Simulation summary

Mg3Cd3Se5Te in P3m1, no. 156, ε_[0001] = -0.8%, uniaxial
functional: DD-RSH-CAM
computed smallest direct gap: 1.928 eV

Bi3InSe3Te3 in R3m, no. 160
functional: sX-LDA
computed band-gap energy: 0.67 eV

Au2AgZn in P4/mmm, no. 123
functional: r²SCAN+SOC
V/N: 16.4 Å^3/atom

NbW3S2Se6 in P3m1, no. 156
functional: r²SCAN+D3(BJ)+SOC
V/N: 20.2 Å^3/atom

NbAs in I4_1md, no. 109, +1.8% shear deformation between [100] and [001]
functional: GGA-PBEsol
computed band-gap energy: 0.00 eV
measured: unstrained NbAs (I41md): band gap 0 eV (metallic, no gap)

AgCuIn2Te4 in I-4, no. 82
functional: PET-OMat-S+D3(BJ) (machine-learned potential)
lowest ω_opt(Γ) (< 0 if imaginary): 30.82 cm-1

LiNbO2 in P6_3/mmc, no. 194, ε_[11-20] = +3%, uniaxial
functional: r²SCAN
strain-induced change in total energy: 10.18 meV/atom
uniaxial stress (+ tensile, − compressive): 11.55 GPa

Ba3PtO4 in I4/mmm, no. 139, biaxially strained by -1% in the (001) plane
functional: BEEF-vdW
computed smallest direct gap: 1.981 eV

Y2Se2Te in P-3m1, no. 164
functional: r²SCAN-L
harmonic average of the effective mass of holes over crystal directions: 0.345 m_0

LaO2 in C2/m, no. 12
functional: GGA-PBEsol
V/N: 15.1 Å^3/atom

Au2CS3 in P2_1/m, no. 11
functional: r²SCAN+D3(BJ)
mass density: 6.794 g/cm^3
mean nearest-neighbour (NN) spacing: 1.905 Å
lattice parameter a: 3.730 Å
lattice parameter b: 10.75 Å
unit cell dimension c: 6.138 Å
∠(a, c) of the conventional cell: 94.15 degrees

Be4CdTe5 in I-4m2
functional: GGA-PBEsol
CBM effective mass: 0.38 m_0

CaAuSb in P63mc, +2.4% uniaxial strain along [1-100]
functional: GGA-PBEsol
lowest ω_opt(Γ) (< 0 if imaginary): 52.60 cm-1

ordered Mg0.5Zn0.5Te in I-42d, no. 122, biaxially strained by +1% in the (110) plane
functional: GGA-PBEsol
lowest ω_opt(Γ) (< 0 if imaginary): 51.79 cm-1

Rb2LiIrBr6 in P-3m1, no. 164, same cell size and shape as Cs2LiIrBr6
functional: DD-PBE0
computed band-gap energy: 4.48 eV

Ca2Si3GeO10 in P-1
functional: MACE-MPA-0+D3(BJ) (machine-learned potential)
enthalpy of formation: -2.94 eV/atom

Y2AsTe in R-3m, no. 166, same cell size and shape as Y2PTe
functional: r²SCAN
basal-plane resistivity due to electron-phonon scattering at 300 K: 18.17 μΩ cm
300 K lattice-scattering resistivity along c: 35.27 μΩ cm
electron-phonon coupling constant λ: 0.284
average distance an electron travels between collisions at 300 K: 9.459 nm

ordered InAs0.25P0.25Sb0.5 in Cm, no. 8, +2.4% shear deformation between [010] and [100]
functional: r²SCAN
remark: without LO-TO splitting
highest phonon wavenumber at q = 0 (without LO–TO splitting): 301 cm-1

Y3Lu5O4 in C2, no. 5
functional: GGA-PBEsol
V/N: 18.4 Å^3/atom

hexagonal Li3Sb
functional: r²SCAN
V/N: 19.7 Å^3/atom
measured: volume 19.88 Å³/atom (diffraction)

ScZr3N in Pm-3m, no. 221
functional: DFT-LDA
enthalpy of formation: -0.90 eV/atom

HgMn3SeTe3 in P3m1, no. 156, same cell size and shape as HgZn3SeTe3
functional: PET-OMat-S (machine-learned potential)
lowest ω_opt(Γ) (< 0 if imaginary): 12.71 cm-1

YCuSi in Cmcm
functional: BEEF-vdW
V/N: 18.7 Å^3/atom
measured: YCuSi (P63/mmc): volume 18.49 Å³/atom (diffraction)

TiAg3 in I4/mmm, no. 139
functional: r²SCAN
V/N: 17.0 Å^3/atom

Ga5Al2P3Sb4 in R3m, no. 160
functional: AM05
remark: doubtful: it includes the strain energy of another functional's geometry
enthalpy of formation: -0.19 eV/atom

Pt2Pd2CoNi3 in C2/m, no. 12
functional: GGA-PBEsol
bulk modulus K: 231 GPa

MgZn2O3 in Immm, no. 71
functional: PET-OMAD-S (machine-learned potential)
direction-averaged lattice contribution to the thermal conductivity at 300 K: 9.476 W/m·K
isotopically pure lattice thermal conductivity κ_pure at 300 K, averaged over x, y and z: 9.595 W/m·K

Ru2GaP in P4/mmm, no. 123
functional: HISS
near-Fermi-level density of states (DOS, window half-width ≈ 0.2 eV): 0.143 states/eV per atom

Ta4NbWC3 in P3m1, no. 156
functional: HSE
remark: doubtful: the k-mesh, or the interpolation on it, may be too coarse
near-Fermi-level density of states (DOS, window half-width ≈ 0.2 eV): 0.264 states/eV per atom

Li2ZnIn2Se4S in Cm, no. 8
functional: GGA-PBEsol
V/N: 24.3 Å^3/atom

NbSiAs in P4/nmm, no. 129, biaxially strained by -2% in the (110) plane
functional: SG4
V/N: 15.2 Å^3/atom
measured: unstrained NbSiAs (P4/nmm): volume 16.04 Å³/atom (diffraction)

Nb3WO8 in Pm-3m, no. 221
functional: GGA-PBEsol
V/N: 10.0 Å^3/atom